formula  space group  case  theory  remark  result  measured
tetragonal In4CuIr3La2  P-4m2, no. 115  -  DFT (LDA)  -  DOS within ~0.2 eV of EF 0.697 states/eV per atom  -
tetragonal Al3NiRhPt  P4mm, no. 99  +2.4% uniaxial strain along [110]  DFT-HSE06  -  average volume per atom 13.2 Å³ per atom  -
tetragonal Pt4TaCa2Si3  P-4m2, no. 115  -  DFT-r2SCAN  -  incompressibility 143 GPa  -
orthorhombic CuSn2O3  Pmmn, no. 59  -  r2SCAN+D3(BJ)  -  enthalpy of formation -1.11 eV atom⁻¹  -
tetragonal PdWTa6  I4/mmm, no. 139  -  DFT-HSE06  -  DOS within ~0.2 eV of EF 0.425 states/eV per atom; G_VRH 86.48 GPa; Hill-averaged Young's modulus 229.7 GPa; c11 366.0 GPa; c12 160.2 GPa; c13 177.5 GPa  -
monoclinic Ge6S3Se2Te  Cm, no. 8  -2.4% biaxial strain in the (001) plane  DFT-PBEsol  -  strain-induced change in total energy 9.522 meV/atom; average in-plane stress (tensile positive) -2.706 GPa  -
monoclinic AlScCdSe2Te2  C2, no. 5  -  evGW@r2SCAN  -  calculated direct gap Eg,dir 3.178 eV  -
TaPdCuIn  F-43m  -  DFT-r2SCAN  -  DOS within ~0.2 eV of EF 0.441 states/eV per atom; average Fermi velocity 4.732 10⁵ m/s; G_VRH 38.84 GPa; Hill-averaged Young's modulus 108.5 GPa; c11 188.2 GPa; c12 167.3 GPa  -
AuIn2  Fm-3m  +1.5% biaxial strain in the (110) plane  TM  -  average volume per atom 23.4 Å³ per atom  unstrained AuIn2 (Fm-3m): volume 22.91 Å³/atom (diffraction)
rhombohedral ScGe3O6H3  R3m, no. 160  -  DFT-r2SCAN  -  cell parameter a 11.32 Å; length of lattice vector c 4.951 Å; crystal density 3.281 g cm⁻³; avg. NN distance rNN 1.405 Å; shortest bond length from Sc to its first coordination sphere 2.015 Å; longest center-to-vertex distance in the Sc coordination polyhedron 2.276 Å  -
rhombohedral OsCsF6  R-3m, no. 166  +1% uniaxial strain along [1-100], other dimensions held  OFR2  doubtful  directional harmonic mean hole mass ⟨1/mh*⟩⁻¹ 9.243 m0  -
CAuClSe  Cmcm  -0.5% biaxial strain in the (010) plane  HSE06+D3  -  average volume per atom 29.3 Å³ per atom  -
cubic Ru11Si5  Pm-3m, no. 221  on the lattice of Fe11Si5  HISS  doubtful  calculated band-gap energy 0.61 eV  -
monoclinic VMo2WO8  P2/m, no. 10  -  DFT (LDA)  -  DOS within ~0.4 eV of EF 0.466 states/eV per atom  -
rhombohedral RuAg  R-3m, no. 166  -  DFT-PBEsol  -  enthalpy of formation 0.55 eV atom⁻¹  -
hexagonal C40 TiSi2  -  +2% biaxial strain in the (10-10) plane, other dimensions held  DFT-r2SCAN  -  DOS within ~0.2 eV of EF 0.384 states/eV per atom; strain-induced change in total energy 13.74 meV/atom; average in-plane stress (tensile positive) 7.565 GPa  -
cubic TlFeRuTa  F-43m, no. 216  -  MACE-MPA-0 (machine-learned potential)  -  enthalpy of formation 0.18 eV atom⁻¹  -
orthorhombic Fe4EuCaSi4  Cmmm, no. 65  -3% biaxial strain in the (010) plane, other dimensions held  SCAN+rVV10  doubtful: the average over energy may be far from the value at the Fermi level itself, and can even change the other way  DOS within ~0.2 eV of EF 0.877 states/eV per atom  -
MgCd3Se2Te2  P3m1  -  DFT-PBEsol  -  c33 71.88 GPa; c44 10.76 GPa; Hill-averaged Poisson ratio 0.365; longitudinal wave speed cL in a polycrystal 3.457 km/s; aggregate shear-wave velocity VS 1.594 km/s; elastic Debye temperature θD 170.3 K  -
tetragonal Ta2Mn2CSi2  I4/mmm, no. 139  -  PET-OMat-S (machine-learned potential)  -  average volume per atom 12.8 Å³ per atom  -
tetragonal BiAg8Ca2Sb  P-4m2, no. 115  +6.75% shear strain between [100] and [001]  DFT-r2SCAN  -  avg. NN distance rNN 2.912 Å; shortest bond length from Bi to its first coordination sphere 3.227 Å; longest center-to-vertex distance in the Bi coordination polyhedron 3.596 Å  -
hexagonal SnMn3  P63/mmc, no. 194  -  rVV10  -  DOS within ~0.2 eV of EF 0.881 states/eV per atom; spin polarization around the Fermi energy 5.37 %; maximum local spin moment 1.699 Bohr magnetons; MCA energy (positive for easy-axis anisotropy) -0.052 meV/atom; K_MCA (> 0 for an easy axis) -0.594 MJ/m³; orbital moment m_orb of the most strongly magnetic element 0.023 Bohr magnetons  ordered moment 3 μB (for Mn, by neutron diffraction)
tetragonal Cr2VTa5  I4/mmm, no. 139  +3% biaxial strain in the (110) plane  HSEsol  -  calculated band-gap energy 0.00 eV  -
orthorhombic AgGe2P3  Imm2, no. 44  -  r2SCAN-L  -  enthalpy of formation 0.01 eV atom⁻¹  -